First-principles data

crystal, space group, system, method, remark, result, measured
SrScAgTe3, P21/m, "(001) surface, 9.5 Å film", AM05, doubtful: it includes the strain energy of another functional's geometry, surface energy γ 0.3 J/m2, -
(1 0 0)-oriented Ir₅Rh₄ surface, I4/mmm, 4.0 Å film, PBEsol, -, surface energy γ 3.0 J/m2, -
Zr₃O, R-3c, "cobalt replacing zirconium, 1 in 24", r2SCAN, -, unit cell dimension a 5.652 Å; c-axis lattice parameter 15.48 Å; average distance from the impurity site to the 2 nearest atoms 2.618 Å; change in cell volume per atom -0.732 %, -
chalcopyrite-type ZnSiP₂, -, "tin replacing silicon, 10% Sn", HSE06, -, calculated largest energy gap near the Fermi level 2.026 eV; calculated energy gap between occupied and unoccupied states 2.026 eV, "ZnSiP2 (chalcopyrite, I-42d): band gap = 2.1 eV (earlier experiments on single crystals)"
(11-20)-oriented ZnGa₄As₄S surface, R3m, 7.9 Å film, mBEEF, -, IP 5.5 eV, -
Mg₂Ni₁₀AsP₃, C2, -, PET-OMat-S (machine-learned potential), -, B_0 145 GPa, -
Co₅B₂P, Fmmm, -, HSE06, -, DOS near E_F (about ±0.4 eV) 0.193 states/eV per atom; spin polarization near the Fermi level -5.29 %; maximum atom-resolved spin moment 1.670 μ_B, -
SrAuCuGe₂, I-4m2, "silicon replacing germanium, 1 in 10", HSE06, -, DOS near E_F (about ±0.4 eV) 0.270 states/eV per atom, -
SrLa2Cu6, -, "(10-10) film, about 13 Å thick ({11-20} on the underlying hexagonal axes), with Ni for the outermost Cu", HISS, -, DOS near E_F (about ±0.2 eV) 0.302 states/eV per atom, -
Sr₂OBr₂, Ibam, "fluorine replacing oxygen, 1 in 6", r2SCAN, -, unit cell dimension a 7.051 Å; b-axis lattice constant 12.31 Å; c-axis lattice parameter 6.320 Å; average distance from the impurity site to the 4 nearest atoms 2.504 Å; change in cell volume per atom -0.316 %, -
HfNi2Si2, I4/mmm, "Cu substituting for Ni, 10% Cu", r2SCAN, -, DOS near E_F (about ±0.4 eV) 0.473 states/eV per atom, -
YHOSe, P21/m, "(100) surface, 5.1 Å film", HSE06, -, separation of the film's two opposite outermost atomic planes 3.623 Å; closest atom–atom distance 0.965 Å, -
CdSn₇O₈, P4mm, "antimony replacing tin (site 1 of 7), 1 in 14", r2SCAN+D3(BJ), -, DOS near E_F (about ±0.4 eV) 0.133 states/eV per atom, -
Pb4S3Se, P21/m, -, r2SCAN, -, atomic volume 27 Å^3/atom, -
(1 1 0)-oriented Sr₂AgZn surface, P4/mmm, 8.2 Å film, r2SCAN, -, workfunction 2.7 eV, -
Sr2Au2Sn, C2/m, -, LDA, -, calculated E_g 0.0 eV, -